DFT results

Crystal	Space group	Theory	Result	measured
Al₂O₃	Pna2₁	r2SCAN	refractive index n_a (E ∥ a) 1.744; refractive index n_b (E ∥ b) 1.740; n (E ∥ c) 1.734	Al2O3 (R-3c): refractive index = 1.753 (along c, ellipsometry); Al2O3 (sapphire, R-3c): refractive index = 1.76 (single crystal, at 1000 nm, in the basal plane)
ScNbO₄	Pnc2	r2SCAN	refractive index n_a (E ∥ a) 2.271; refractive index n_b (E ∥ b) 2.277; n (E ∥ c) 2.157	-
CaZrV₂O₈	I-4m2	r2SCAN	n_o 2.018; n (E ∥ c) 2.242	-
Nb₂Te₃O₁₁	P2₁2₁2	r2SCAN	refractive index n_a (E ∥ a) 2.113; refractive index n_b (E ∥ b) 2.214; n (E ∥ c) 2.028	-